ZnMoO4 (P2/c, #13), Na at the Mo position, 1 in 4 by r²SCAN -> unit-cell parameter b 5.723 Å, unit-cell parameter c 5.158 Å
montroydite (HgO) (Pnma), As substituting for Hg, 1 in 16 by r2SCAN+rVV10 (remark: doubtful) -> unit-cell parameter b 5.277 Å
TlHCl2 (P21/m, #11), two-dimensional crystal, 1 layer by r2SCAN+rVV10 (remark: doubtful) -> unit-cell parameter b 4.511 Å
At2Br, I substituting for Br in a sheet, 1 in 12 by r²SCAN -> unit-cell parameter b 12.79 Å, thickness t measured between outermost atomic centres 4.518 Å, mean dopant-site bond length (CN = 2) 2.998 Å, areal strain based on area per atom 0.143 %
Mg6CuGa (Amm2, #38), Mn at the Mg position (site 2 of 4), 1 in 24 by r²SCAN (remark: doubtful: the cells may differ in a second way, such as a distortion that only some of them made, so their differences needn't come from the stated change) -> unit-cell parameter b 6.377 Å, unit-cell parameter c 10.13 Å
Ba2Ga3Si (Fmmm) by r²SCAN -> unit-cell parameter b 10.27 Å, unit-cell parameter c 15.01 Å
AgNCO (P21/m, #11) by r2SCAN+D3(BJ) (remark: doubtful: two programs disagree under rev-vdW-DF2) -> unit-cell parameter b 6.137 Å; vs observed: a = 5.474, b = 6.378, c = 3.417 Å (neutron powder diffraction, on the paper's own axes)
TiPt3SSe7 (Cm, #8), Sb at the Pt position (site 3 of 3), 1 in 6 by r2SCAN+D3(BJ) -> unit-cell parameter b 3.679 Å, unit-cell parameter c 6.400 Å, mean dopant-site bond length (CN = 6) 2.673 Å, volume change per atom 2.004 %
TaS4 (C2/c), Sb substituting for S (site 4 of 4), 6.25% Sb by r2SCAN+D3(BJ) -> unit-cell parameter b 10.74 Å, unit-cell parameter c 6.983 Å, average distance from the impurity site to its closest neighbour 2.466 Å, volume change per atom 2.721 %
MgB4 (Pnma, #62), P at the B position (6-fold site), 1 in 32 by r²SCAN -> unit-cell parameter b 4.436 Å, mean dopant-site bond length (CN = 6) 1.945 Å, volume change per atom 2.755 %
molybdite (MoO3), Pd at the Mo position, 25% Pd by r2SCAN+rVV10 -> unit-cell parameter b 3.738 Å, unit-cell parameter c 3.869 Å, mean dopant-site bond length (CN = 4) 1.896 Å
ZnMo2O7 (P21) by GGA-PBEsol (remark: doubtful) -> unit-cell parameter b 8.537 Å
Ba2HfTe4 (P21/m, #11), vanadium at the Hf position, 1 in 4 by r²SCAN (remark: doubtful) -> unit-cell parameter b 7.730 Å, unit-cell parameter c 9.764 Å, volume change per atom -1.900 %